Calculated properties

Formula  Space group  Case  Theory  Remark  E_vac − E_CBM [eV]  observed
ordered Ge0.25Si0.75  No. 156  (11-20) face, H-terminated 7.7 Å slab  HSE06  -  2.9  -
ordered Sb2S0.5SeTe1.5  -  neutral selenium vacancy (3-fold site) in a sheet, 20-atom supercell  PBEsol  doubtful  4.2  -
Ge3Sb6SeS2Te9  -  sheet  LDA  doubtful  4.9  -
Hf3 O8 Si1  No. 65  (100) face, 9.9 Å thick film  PBE  -  4.5  -
Br1 Ge1 I1  No. 156  sheet, 2L  LDA+SOC  doubtful  4.0  -
ordered GaP0.4As0.6  No. 8  (010) face, 3.9 Å thick film  PBEsol+D3  -  3.7  -
ordered In0.5Al0.5P0.5Sb0.5  No. 160  (11-20) face, 10.5 Å thick film  rev-vdW-DF2  -  4.5  -
thortveitite (scandium disilicate)  No. 12  (110) face, 15.2 Å thick film  PBE  -  3.1  -
anatase HfO2  I41/amd  (100) surface, 8.0 Å film  HSE06@PBE  -  1.9  HfO2 (phase not stated): electron affinity = 2.7 eV
β-Si3N4  P63/m  (0001) surface, 5.8 Å film  SCAN  -  3.8  Si3N4 (amorphous): electron affinity = 2.1 eV
wurtzite AlAs  P63mc  (10-10) surface, 10.5 Å film  r²SCAN  -  3.7  AlAs (F-43m): electron affinity = 3.5 eV (approximate value)
Ge1 Sc2 Se1 Te3  No. 44  (010) face, 8.8 Å thick film  PBE  -  4.1  -
Al2 C1 Te1  -  (11-20) film, thickness ≈ 7 Å, indices referred to the ordered cell, S substituted for the outermost Te  HSE06  -  3.8  -
Bi1 I2 S2 Sb1  No. 26  sheet, 1 layer thick  PBE+D3(BJ)  -  4.4  -
Br1 Mo1 Te4  No. 2  sheet, 2L  LDA  -  4.3  -
β-Ge3N4  P63/m  (0001) surface, 6.2 Å film  PBE  -  4.8  -
molybdenum disulfide (MoS2)  -  neutral molybdenum vacancy in a sheet, with +1.2% equibiaxial in-plane strain applied to a 36-atom cell  PBEsol  -  5.6  -
molybdenum ditelluride (MoTe2)  -  neutral tellurium vacancy in a sheet, 36-atom supercell  HSE06  doubtful  3.8  -
gallium tantalate (GaTaO4)  No. 141  (110) face, 9.1 Å thick film  PBEsol  -  4.2  -
Sb2 Se1 Te2  No. 160  sheet, 2L  LDA  doubtful  4.4  -
arsenic (As)  No. 64  sheet, 2L  rSCAN  -  4.2  -
aluminum oxychloride (AlOCl)  No. 59  sheet, 2L  r²SCAN+D3(BJ)  -  1.3  -
MgCdZn2S4  P3m1  (11-20) surface, 3.9 Å film  PBEsol  -  3.4  -
ordered In0.25Ga0.5Al0.25P  No. 8  (010) face, 3.9 Å thick film  PBEsol  -  3.8  -
ordered Ga0.2Al0.8Sb  No. 44  (100) face, 8.7 Å thick film  PBEsol  -  4.2  -
Hf1 O4 Sn1  No. 113  (100) face, 9.7 Å thick film  r²SCAN  -  5.4  -
ordered In0.5Ga0.5Sb  -  (11-20) film, ca. 9 Å thick, outermost antimony exchanged for arsenic  PBEsol  -  3.9  -
α-GeSe  Pnma  sheet, 1 layer  LDA  -  3.6  GeSe (Pnma): electron affinity = 4.27 eV (ionisation energy less the band gap)
ordered Hf0.5Zr0.5O2  No. 7  (010) face, 5.2 Å thick film  rev-vdW-DF2  -  3.6  -
Cd2 Mg1 O6 Zn3  -  (10-10) film, ~10 Å thick ({11-20} of the parent hexagonal lattice)  PBE  -  4.6  -
monoclinic zirconia  -  (001) face, 8.0 Å thick film  PBE  doubtful: a label or description may not fit the structure that was computed  3.2  ZrO2 (phase not stated): electron affinity = 2.4 eV
3C-gallium phosphide  -  (110) face, 3.8 Å thick film  PBE+D3(BJ)  -  3.7  electron affinity = 3.45 eV (single crystal, (110) face, cleaved surface, approximate preliminary value, photoemission)